Simulation summary

We ran PET-MAD-S 1.6 (machine-learned potential) on rhombohedral LuScN2 (R3m, #160) and found that its lowest optical-branch frequency at the BZ center (negative for an imaginary mode) is 58.01 1/cm.
When trigonal ordered Sn0.25Si0.75 (P3m1, #156) (-1% [0001] uniaxial strain) is calculated with r²SCAN, the atomic volume is 23.3 Å3/atom.
We ran CHGNet 0.3.0 (machine-learned potential) on zinc-blende GaN (F-43m, #216) and found that its atomic volume is 11.7 Å3/atom. In experiments on GaN (P63mc), the volume is 11.52 Å³/atom (diffraction).
When tetragonal HfZr5Rh4Cu2 (I4mm, #107) is calculated with OFR2, the density of states within about 0.4 eV of the Fermi energy is 0.825 states/eV per atom and the mixing enthalpy with respect to P4/mmm Hf3Rh2Cu and P4/mmm Zr3Rh2Cu is 3.383 meV per atom.
We ran WC on MnRhPtAl (F-43m) and found that its ΔHf is -0.67 eV atom⁻¹.
When Cd4SSeTe2 (I-42m) is calculated with Stillinger-Weber (force field), the C44 is 30.55 GPa, the Poisson's ratio (Voigt–Reuss–Hill average) is 0.276, the polycrystalline longitudinal sound velocity is 3.813 km s⁻¹, the S-wave velocity of the polycrystalline material is 2.122 km s⁻¹ and the θD from the mean sound velocity is 226.6 K.
We ran vdW-DF-cx on rhombohedral AuInSe2 (R3m, #160) and found that its atomic volume is 23.1 Å3/atom.
We ran DFT-LDA on HfAu (P4/nmm) and found that its density of states within about 0.2 eV of the Fermi energy is 0.476 states/eV per atom.
When tetragonal Na2HgTe2 (I4/mmm, #139) is calculated with MACE-MPA-0 (machine-learned potential), the atomic volume is 37.2 Å3/atom.
We ran GGA-PBEsol on rhombohedral Ga7AlAs7Bi (R3m, #160) and found that its ΔHf is -0.25 eV atom⁻¹.
We ran PBE0 on monoclinic ZnIn2Te2Se2 (C2, #5) and found that its atomic volume is 31.1 Å3/atom.
When orthorhombic Cu2SnSSe2 (Cmc21, #36) is calculated with r²SCAN, the ΔHf is -0.35 eV atom⁻¹.
We ran SG4 on trigonal BSe (P-3m1, #164) and found that its calculated minimum direct band gap is 2.958 eV.
When cubic YPd4Ag (F-43m, #216) is calculated with r²SCAN, the atomic volume is 17.5 Å3/atom.
When CaPtPb2O6 (Cmmm) (at 5 GPa) is calculated with HSE, the lowest optical-branch frequency at the BZ center (negative for an imaginary mode) is 77.97 1/cm.
When cubic CaLaAuCu (F-43m, #216) is calculated with GGA-PBEsol, the bulk modulus K is 62 GPa.